Si7C3 [R3m] was studied in MEAM (force field) (remark: doubtful: it relaxed to a cell whose proportions differ from the given one's by over 8%), where its Hill-averaged shear modulus G$_{H}$ equals 77.14 GPa, its Hill-averaged Young's modulus equals 192.4 GPa, its ν (Hill average) equals 0.247, its Vickers hardness H$_{V}$ from an empirical formula equals 11.65 GPa, its longitudinal wave speed c$_{L}$ in a polycrystal equals 9.145 km s⁻¹ and its aggregate shear-wave velocity V$_{S}$ equals 5.299 km s⁻¹.
Within SevenNet-l3i5 (machine-learned potential), trigonal Ti$_{3}$Nb$_{3}$Al$_{2}$C$_{4}$ [P3m1, no. 156] is found to have a Hill-averaged shear modulus G$_{H}$ of 86.61 GPa, a Hill-averaged Young's modulus of 224.0 GPa, a second-order elastic constant C$_{11}$ of 316.9 GPa, a second-order elastic constant C$_{12}$ of 127.8 GPa, a second-order elastic constant C$_{13}$ of 116.1 GPa and a second-order elastic constant C$_{33}$ of 274.8 GPa.
zinc-blende BeS [F$\bar{4}$3m, no. 216] was studied in DFT-PBE, where its Hill-averaged shear modulus G$_{H}$ equals 66.57 GPa, its Hill-averaged Young's modulus equals 161.3 GPa, its second-order elastic constant C$_{11}$ equals 157.7 GPa, its second-order elastic constant C$_{12}$ equals 60.91 GPa and its second-order elastic constant C$_{44}$ equals 82.44 GPa.
monoclinic EuCaMn$_{4}$P$_{4}$ [P2/m, no. 10] was studied in MACE-MPA-0 (machine-learned potential), where its Hill-averaged shear modulus G$_{H}$ equals 44.88 GPa and its Hill-averaged Young's modulus equals 111.2 GPa.
Within MACE-MPA-0 (machine-learned potential), Sn2Ge3SiN8 [C2/m] is found to have a Hill-averaged shear modulus G$_{H}$ of 120.9 GPa and a Hill-averaged Young's modulus of 299.6 GPa.
SnSi5 [P31m] was studied in GFN1-xTB (tight binding), where its Hill-averaged shear modulus G$_{H}$ equals 37.50 GPa, its Hill-averaged Young's modulus equals 97.37 GPa, its second-order elastic constant C$_{11}$ equals 134.7 GPa, its second-order elastic constant C$_{12}$ equals 56.26 GPa, its second-order elastic constant C$_{13}$ equals 44.67 GPa and its second-order elastic constant C$_{33}$ equals 164.4 GPa.
Within MACE-MPA-0 (machine-learned potential), orthorhombic PtNiGeSi [Pmc2$_{1}$, no. 26] is found to have a Hill-averaged shear modulus G$_{H}$ of 59.54 GPa and a Hill-averaged Young's modulus of 157.0 GPa.
rhombohedral GaAlP$_{2}$ [R3m, no. 160] was studied in PET-OMat-S+D3(BJ) (machine-learned potential), where its Hill-averaged shear modulus G$_{H}$ equals 49.15 GPa, its Hill-averaged Young's modulus equals 123.6 GPa, its second-order elastic constant C$_{11}$ equals 160.1 GPa, its second-order elastic constant C$_{12}$ equals 52.33 GPa, its second-order elastic constant C$_{13}$ equals 42.26 GPa and its second-order elastic constant C$_{33}$ equals 169.6 GPa.
Within DFT (LDA), low quartz (SiO$_{2}$) is found to have a Hill-averaged shear modulus G$_{H}$ of 34.33 GPa, a Hill-averaged Young's modulus of 83.64 GPa, a second-order elastic constant C$_{11}$ of 73.97 GPa, a second-order elastic constant C$_{12}$ of 30.49 GPa and a second-order elastic constant C$_{13}$ of 26.98 GPa. As measured, SiO2 (P3221) has a shear modulus of 44.3 GPa (295 K, Voigt-Reuss-Hill average of measured elastic constants), a Young's modulus of 75.8 GPa (quartz, single crystal, whisker, 2-10 micron), a C11 of 86.05 GPa (α-quartz, single crystal, 298 K, constant electric field), a C12 of 6.868 GPa (303 K, resonant ultrasound spectroscopy) and a C13 of 11.93 GPa (α-quartz).
Within MACE-MPA-0 (machine-learned potential), trigonal MgCdMnO$_{3}$ [P3m1, no. 156] is found to have a Hill-averaged shear modulus G$_{H}$ of 20.04 GPa, a Hill-averaged Young's modulus of 55.71 GPa, a second-order elastic constant C$_{11}$ of 116.4 GPa, a second-order elastic constant C$_{12}$ of 69.35 GPa, a second-order elastic constant C$_{13}$ of 72.51 GPa and a second-order elastic constant C$_{33}$ of 98.80 GPa.
Within DFT-r2SCAN, ilmenite-type MgSnO$_{3}$ is found to have a Hill-averaged shear modulus G$_{H}$ of 84.69 GPa, a Hill-averaged Young's modulus of 216.0 GPa, a second-order elastic constant C$_{11}$ of 307.6 GPa, a second-order elastic constant C$_{12}$ of 129.0 GPa and a second-order elastic constant C$_{13}$ of 84.82 GPa.
Within PET-OMat-S (machine-learned potential), rhombohedral LaTaP$_{2}$Cl$_{2}$ [R$\bar{3}$m, no. 166] is found to have a Hill-averaged shear modulus G$_{H}$ of 10.34 GPa, a Hill-averaged Young's modulus of 29.39 GPa, a second-order elastic constant C$_{11}$ of 82.04 GPa, a second-order elastic constant C$_{12}$ of 74.62 GPa, a second-order elastic constant C$_{13}$ of 47.73 GPa and a second-order elastic constant C$_{33}$ of 72.30 GPa.
Al2PAs [R3m] was studied in MACE-MPA-0+D3(BJ) (machine-learned potential), where its Hill-averaged shear modulus G$_{H}$ equals 38.14 GPa, its Hill-averaged Young's modulus equals 101.1 GPa, its second-order elastic constant C$_{11}$ equals 156.3 GPa, its second-order elastic constant C$_{12}$ equals 69.63 GPa, its second-order elastic constant C$_{13}$ equals 61.28 GPa and its second-order elastic constant C$_{33}$ equals 168.4 GPa.
Within MACE-MPA-0 (machine-learned potential), tetragonal Sr$_{2}$ZrNbO$_{6}$ [P4/mmm, no. 123] is found to have a Hill-averaged shear modulus G$_{H}$ of 77.59 GPa, a Hill-averaged Young's modulus of 200.2 GPa, a ν (Hill average) of 0.290, a longitudinal wave speed c$_{L}$ in a polycrystal of 7.016 km s⁻¹, an aggregate shear-wave velocity V$_{S}$ of 3.816 km s⁻¹ and a Debye temperature from elastic constants of 523.5 K.
rhombohedral BiCrO$_{3}$ [R32, no. 155] was studied in DFT-PBEsol, where its Hill-averaged shear modulus G$_{H}$ equals 41.39 GPa, its Hill-averaged Young's modulus equals 113.9 GPa, its second-order elastic constant C$_{11}$ equals 244.7 GPa, its second-order elastic constant C$_{12}$ equals 154.2 GPa, its second-order elastic constant C$_{13}$ equals 129.2 GPa and its second-order elastic constant C$_{33}$ equals 146.3 GPa.
Tl2BrI [P4/mmm] was studied in DFT-PBE, where its Hill-averaged shear modulus G$_{H}$ equals 5.44 GPa, its Hill-averaged Young's modulus equals 14.84 GPa, its second-order elastic constant C$_{11}$ equals 34.38 GPa, its second-order elastic constant C$_{12}$ equals 9.97 GPa and its second-order elastic constant C$_{13}$ equals 10.02 GPa.
Within EAM (force field), trigonal Fe$_{2}$CoNi [P3m1, no. 156] is found to have a Hill-averaged shear modulus G$_{H}$ of 41.84 GPa, a Hill-averaged Young's modulus of 114.0 GPa, a second-order elastic constant C$_{11}$ of 204.6 GPa, a second-order elastic constant C$_{12}$ of 150.3 GPa, a second-order elastic constant C$_{13}$ of 68.29 GPa and a second-order elastic constant C$_{33}$ of 261.3 GPa.
Ti4PtPd3Si8 [Pm] was studied in PET-MAD-S 1.6 (machine-learned potential), where its Hill-averaged shear modulus G$_{H}$ equals 52.16 GPa and its Hill-averaged Young's modulus equals 138.2 GPa.
trigonal CdBeSSe [P3m1, no. 156] was studied in PBE+D3(BJ), where its Hill-averaged shear modulus G$_{H}$ equals 25.02 GPa, its Hill-averaged Young's modulus equals 66.25 GPa, its second-order elastic constant C$_{11}$ equals 83.60 GPa, its second-order elastic constant C$_{12}$ equals 43.44 GPa and its second-order elastic constant C$_{13}$ equals 41.64 GPa.
tetragonal RhNiCu [I4mm, no. 107] was studied in SevenNet-0 (machine-learned potential), where its Hill-averaged shear modulus G$_{H}$ equals 68.28 GPa, its Hill-averaged Young's modulus equals 185.8 GPa, its second-order elastic constant C$_{11}$ equals 345.3 GPa, its second-order elastic constant C$_{12}$ equals 125.1 GPa, its second-order elastic constant C$_{13}$ equals 199.5 GPa and its second-order elastic constant C$_{33}$ equals 256.4 GPa.
Within PET-OMAD-S (machine-learned potential), tetragonal Pb$_{4}$C$_{3}$Ge [P$\bar{4}$m2, no. 115] is found to have a Hill-averaged shear modulus G$_{H}$ of 30.35 GPa, a Hill-averaged Young's modulus of 79.46 GPa, a second-order elastic constant C$_{11}$ of 111.7 GPa, a second-order elastic constant C$_{12}$ of 43.50 GPa, a second-order elastic constant C$_{13}$ of 55.38 GPa and a second-order elastic constant C$_{33}$ of 93.12 GPa.
full-Heusler VFe$_{2}$Al was studied in SevenNet-l3i5 (machine-learned potential), where its Hill-averaged shear modulus G$_{H}$ equals 54.40 GPa, its Hill-averaged Young's modulus equals 150.5 GPa, its second-order elastic constant C$_{11}$ equals 271.9 GPa, its second-order elastic constant C$_{12}$ equals 187.0 GPa, its second-order elastic constant C$_{44}$ equals 64.25 GPa and its ν (Hill average) equals 0.384.
cubic SrWO$_{3}$ [Pm$\bar{3}$m, no. 221] (cell parameters taken from BaWO$_{3}$) was studied in PET-OMAD-S (machine-learned potential), where its Hill-averaged shear modulus G$_{H}$ equals 54.77 GPa, its Hill-averaged Young's modulus equals 148.3 GPa, its second-order elastic constant C$_{11}$ equals 307.3 GPa, its second-order elastic constant C$_{12}$ equals 99.36 GPa, its second-order elastic constant C$_{44}$ equals 34.59 GPa and its ν (Hill average) equals 0.353.
Within PET-OMAD-S (machine-learned potential), rhombohedral Li$_{4}$Au$_{2}$AlPb [R3m, no. 160] is found to have a Hill-averaged shear modulus G$_{H}$ of 21.27 GPa, a Hill-averaged Young's modulus of 56.87 GPa, a second-order elastic constant C$_{11}$ of 106.8 GPa, a second-order elastic constant C$_{12}$ of 39.26 GPa, a second-order elastic constant C$_{13}$ of 32.92 GPa and a second-order elastic constant C$_{33}$ of 100.6 GPa.
Within SevenNet-l3i5 (machine-learned potential), BaCaFe2O6 [P4/mmm] is found to have a Hill-averaged shear modulus G$_{H}$ of 55.77 GPa, a Hill-averaged Young's modulus of 144.5 GPa, a second-order elastic constant C$_{11}$ of 182.9 GPa, a second-order elastic constant C$_{12}$ of 91.25 GPa, a second-order elastic constant C$_{13}$ of 82.30 GPa and a second-order elastic constant C$_{33}$ of 181.9 GPa.
Within DFT-PBE, SiGeO4 [Cmmm] is found to have a Hill-averaged shear modulus G$_{H}$ of 154.8 GPa and a Hill-averaged Young's modulus of 379.2 GPa.
Within SevenNet-l3i5+D3(BJ) (machine-learned potential), CaBaHf2O6 [P4/mmm] is found to have a Hill-averaged shear modulus G$_{H}$ of 90.34 GPa, a Hill-averaged Young's modulus of 229.6 GPa, a second-order elastic constant C$_{11}$ of 341.4 GPa, a second-order elastic constant C$_{12}$ of 83.41 GPa, a second-order elastic constant C$_{13}$ of 76.84 GPa and a second-order elastic constant C$_{33}$ of 345.4 GPa.
Within PET-MAD-S 1.6 (machine-learned potential), Li2InAlS4 [I-4] is found to have a Hill-averaged shear modulus G$_{H}$ of 21.14 GPa, a Hill-averaged Young's modulus of 54.61 GPa, a second-order elastic constant C$_{11}$ of 60.04 GPa, a second-order elastic constant C$_{12}$ of 29.86 GPa, a second-order elastic constant C$_{13}$ of 37.95 GPa and a second-order elastic constant C$_{33}$ of 63.95 GPa.
Zr3CN2 [P-3m1] was studied in MACE-MPA-0 (machine-learned potential), where its Hill-averaged shear modulus G$_{H}$ equals 161.5 GPa, its Hill-averaged Young's modulus equals 401.1 GPa, its second-order elastic constant C$_{11}$ equals 468.1 GPa, its second-order elastic constant C$_{12}$ equals 150.4 GPa, its second-order elastic constant C$_{13}$ equals 159.2 GPa and its second-order elastic constant C$_{33}$ equals 454.1 GPa.
tetragonal ZrS$_{2}$ [I$\bar{4}$2d, no. 122] was studied in DFT-PBEsol, where its Hill-averaged shear modulus G$_{H}$ equals 4.89 GPa, its Hill-averaged Young's modulus equals 12.21 GPa, its second-order elastic constant C$_{11}$ equals 12.84 GPa, its second-order elastic constant C$_{12}$ equals 1.06 GPa and its second-order elastic constant C$_{13}$ equals 9.95 GPa.
Al3NPAs [P3m1] was studied in DFT (LDA), where its Hill-averaged shear modulus G$_{H}$ equals 43.28 GPa, its Hill-averaged Young's modulus equals 112.9 GPa, its second-order elastic constant C$_{11}$ equals 145.9 GPa, its second-order elastic constant C$_{12}$ equals 69.43 GPa, its second-order elastic constant C$_{13}$ equals 55.37 GPa and its second-order elastic constant C$_{33}$ equals 223.4 GPa.
Within r2SCAN+D4, trigonal MgHgTe$_{2}$ [P3m1, no. 156] is found to have a Hill-averaged shear modulus G$_{H}$ of 13.05 GPa, a Hill-averaged Young's modulus of 35.31 GPa, a second-order elastic constant C$_{11}$ of 59.45 GPa, a second-order elastic constant C$_{12}$ of 34.60 GPa and a second-order elastic constant C$_{13}$ of 26.24 GPa.